Simulation summary

[TPSS] Hf₃CN₂ (space group P6₃22), +2.4% biaxial strain parallel to (0001): mean density of states in a window of roughly ±0.4 eV centred on E_F = 0.299 states/eV per atom
[PBEsol] HfNb₅CN₅ (space group P3m1), pressurized to 8 GPa: mean density of states in a window of roughly ±0.4 eV centred on E_F = 0.395 states/eV per atom
[PBEsol] chromium ditelluride (space group Pa3̄), antiferromagnetic order between adjacent (001) planes: mean density of states in a window of roughly ±0.4 eV centred on E_F = 0.629 states/eV per atom, maximum site-projected spin moment = 2.395 μB, total energy with respect to the ferromagnetically initialized calculation = 47.54 meV per Cr atom
[LDA] NbReS₂Se₂ (space group P3m1): mean density of states in a window of roughly ±0.4 eV centred on E_F = 0.747 states/eV per atom, degree of spin polarisation around E_F = 2.79 %, maximum site-projected spin moment = 0.235 μB
[PBE] W₃N₈ (space group Cmmm), +1% biaxial strain parallel to (100): mean density of states in a window of roughly ±0.4 eV centred on E_F = 0.795 states/eV per atom, E(ε) − E(0) = 3.464 meV/atom, mean in-plane normal stress in the tension-positive convention = 4.571 GPa
[SCAN] TiMoS₂Se₂ (space group P3m1) (remark: doubtful: the average over energy may be far from the value at the Fermi level itself, and can even change the other way): mean density of states in a window of roughly ±0.4 eV centred on E_F = 0.223 states/eV per atom
[rev-vdW-DF2] NbSn₃Se₈ (space group P6̄m2), +1.2% [112̄0] uniaxial strain: mean density of states in a window of roughly ±0.4 eV centred on E_F = 0.501 states/eV per atom
[rev-vdW-DF2] Sn₂Si₄C₃Ge₃ (space group P3m1), +3.6% biaxial strain parallel to (0001): mean density of states in a window of roughly ±0.4 eV centred on E_F = 0.171 states/eV per atom
[PBEsol] NbMoWTiO₈ (space group Pm): mean density of states in a window of roughly ±0.4 eV centred on E_F = 0.498 states/eV per atom
[LDA] NbVW₂ (space group P2/m), P2/m-ordered, unlike-pair fraction 50%: mean density of states in a window of roughly ±0.4 eV centred on E_F = 0.775 states/eV per atom
[GFN1-xTB (tight binding)] TaMo₃S₈ (space group P6̄m2) (remark: doubtful: it relaxed to a cell whose proportions differ from the given one's by over 8%): mean density of states in a window of roughly ±0.4 eV centred on E_F = 0.228 states/eV per atom
[r²SCAN] Sn2SSe3 (space group P-3m1), on the lattice of W2SSe3 (remark: doubtful): mean density of states in a window of roughly ±0.4 eV centred on E_F = 0.564 states/eV per atom
[LDA] LiW2O4 (space group Fd-3m): mean density of states in a window of roughly ±0.4 eV centred on E_F = 0.393 states/eV per atom
[PBEsol] NbMo₇N₈ (space group P3m1), -2% [0001] uniaxial strain: mean density of states in a window of roughly ±0.4 eV centred on E_F = 0.420 states/eV per atom, E(ε) − E(0) = 8.069 meV/atom, σ_uniaxial (tensile > 0) = -12.90 GPa
[LDA] TiFe₆Ge₆ (space group P6/mmm): mean density of states in a window of roughly ±0.4 eV centred on E_F = 1.048 states/eV per atom, degree of spin polarisation around E_F = -33.36 %, maximum site-projected spin moment = 1.364 μB [measured: ordered moment 1.68 μB (for Fe, 2 K, powder neutron diffraction)]
[LDA] cubic palladium diselenide: mean density of states in a window of roughly ±0.4 eV centred on E_F = 0.556 states/eV per atom
[LDA] PdNi (space group Pmmn), antiferromagnetic order between adjacent (010) planes (remark: doubtful): mean density of states in a window of roughly ±0.4 eV centred on E_F = 1.871 states/eV per atom
[PW91] Lu₂Ni₁₂P₇ (space group P6̄): mean density of states in a window of roughly ±0.4 eV centred on E_F = 0.501 states/eV per atom
[r²SCAN] Mn2FeTe3 (space group R32), -0.75% biaxial strain in the (0001) plane: mean density of states in a window of roughly ±0.4 eV centred on E_F = 0.695 states/eV per atom, degree of spin polarisation around E_F = -23.38 %, maximum site-projected spin moment = 4.041 μB
[TPSS] InBN₂ (space group R32), pressurized to 12 GPa: mean density of states in a window of roughly ±0.4 eV centred on E_F = 0.112 states/eV per atom
[AM05] HfTi₅N₆ (space group C2/m), +1.6% [100] uniaxial strain: mean density of states in a window of roughly ±0.4 eV centred on E_F = 0.396 states/eV per atom
[PW91] Ta₅CrC₃Si₃ (space group Cm): mean density of states in a window of roughly ±0.4 eV centred on E_F = 0.433 states/eV per atom
[r²SCAN] Sn2Ge3Si7 (space group Cm), -1.5% uniaxial strain along [001]: mean density of states in a window of roughly ±0.4 eV centred on E_F = 0.141 states/eV per atom, E(ε) − E(0) = 2.720 meV/atom, σ_uniaxial (tensile > 0) = -2.538 GPa
[PBEsol] Ti2NbN3 (space group Cmmm): mean density of states in a window of roughly ±0.4 eV centred on E_F = 0.410 states/eV per atom, E − E(I4/mmm ordering) = -4.369 meV/atom
[PBE] Ti2TaVO8 (space group Pmm2), +3% shear strain between [100] and [001]: mean density of states in a window of roughly ±0.4 eV centred on E_F = 0.262 states/eV per atom, degree of spin polarisation around E_F = 48.10 %, maximum site-projected spin moment = 1.507 μB
[r²SCAN] ZrCo₆Ge₃Si₃ (space group P6̄m2): mean density of states in a window of roughly ±0.4 eV centred on E_F = 0.552 states/eV per atom
[PBE+D3(BJ)] La3Sn4 (space group Cmcm), -2.25% uniaxial strain along [010], other dimensions held: mean density of states in a window of roughly ±0.4 eV centred on E_F = 0.503 states/eV per atom
[BLYP] RuGe₂ (space group Cmce), +2% biaxial strain parallel to (001): mean density of states in a window of roughly ±0.4 eV centred on E_F = 0.691 states/eV per atom, E(ε) − E(0) = 5.440 meV/atom, mean in-plane normal stress in the tension-positive convention = 2.204 GPa
[PBEsol] TiWTaC3 (space group C2/m): mean density of states in a window of roughly ±0.4 eV centred on E_F = 0.354 states/eV per atom, E − E(Imm2 ordering) = 2.968 meV/atom
[PBE] Co₂Pd₃Ni₃Ge₈ (space group Pm), +1.6% biaxial strain parallel to (100), zero out-of-plane strain: mean density of states in a window of roughly ±0.4 eV centred on E_F = 0.403 states/eV per atom, E(ε) − E(0) = 6.185 meV/atom, mean in-plane normal stress in the tension-positive convention = 4.108 GPa
[PBE] MnPtSe₂ (space group P3̄m1): mean density of states in a window of roughly ±0.4 eV centred on E_F = 0.654 states/eV per atom, maximum site-projected spin moment = 3.721 μB
[LDA] WMo2ReS8 (space group P-6m2), +2.4% biaxial strain in the (0001) plane, other dimensions held: mean density of states in a window of roughly ±0.4 eV centred on E_F = 0.261 states/eV per atom